Computed values

Formula	Space group	Case	Method	Remark	Result	observed
half-Heusler SnPtMn	-	-	BLYP	-	spin magnetic moment μ_S on the manganese atom 3.80 Bohr magnetons	ordered moment 3.52 μB (cubic half-Heusler, for Mn, 2 K, powder neutron diffraction)
Ga3Co	P42/mnm	-	r²SCAN0	-	formation energy -0.1 eV atom⁻¹	formation enthalpy -117.6 kJ/mol (powder, 298 K, direct synthesis calorimetry)
spinel MnCr2S4	Fd-3m	-	BLYP	-	atomic volume 19 A^3/atom	volume 18.45 Å³/atom (diffraction)
cubic thallium manganese trichloride	-	-	SCAN	-	elastic modulus C33 71.4 GPa; elastic modulus C44 18.4 GPa; elastic modulus C66 18.4 GPa	-
dipotassium disilicate (K2Si2O5)	Cc	-	MS2	-	formation energy -2.6 eV atom⁻¹	formation enthalpy -2508.7 kJ/mol (monoclinic, 298 K)
zinc-blende HgSe	F-43m	on the r2SCAN+rVV10 structure	HISS	-	calculated direct gap E_g^dir 0.13 eV	band gap 0.0 eV (zero-gap material)
V4KO10	Cmcm	-	revPBE	it relaxed far from the starting structure; without LO-TO splitting	highest-frequency Γ mode without LO–TO splitting 1037 cm⁻¹	-
C14 Mn2Nb	-	-	BEEF-vdW	-	atomic volume 13 A^3/atom	-
AgAlTe2	I-42d	-	vdW-DF-cx	-	a 6.324 angstrom; lattice parameter c 12.095 angstrom	a = 6.309, c = 11.85 Å (chalcopyrite, 298 K)
Fe2GeO4	Fd-3m	-	revPBE	-	net spin moment 1.1 μB/atom	-
Rh2VSn	I4/mmm	-	rev-vdW-DF2	-	formation energy -0.4 eV atom⁻¹	-
Cu2MgSiS4	Pmn21	-	MS2	-	calculated direct gap E_g^dir 2.14 eV	optical gap 3.2 eV (at an unstated temperature, by diffuse reflectance)
AgInTe2	I-42d	-	HSE06	-	calculated direct gap E_g^dir 0.99 eV	smallest direct gap 1.12 eV (300 K, absorption)
wakefieldite (yttrium vanadate)	-	-	r²SCAN0	the highest of several in any direction	Γ-point LO phonon wavenumber 1014 cm⁻¹	-
AlB2-type chromium diboride	P6/mmm	-	HSEsol	-	spin magnetic moment μ_S on the chromium atom 2.27 Bohr magnetons	ordered moment 0.5 μB (for Cr, in a cycloidal order, by neutron scattering, on a very thin sample)
TmNi2B2C	I4/mmm	-	r²SCANh	-	Debye characteristic temperature 471 K	TmNi2B2C (phase not stated): Debye temperature 320 K (1.5 to 400 K, calorimetric, specific heat)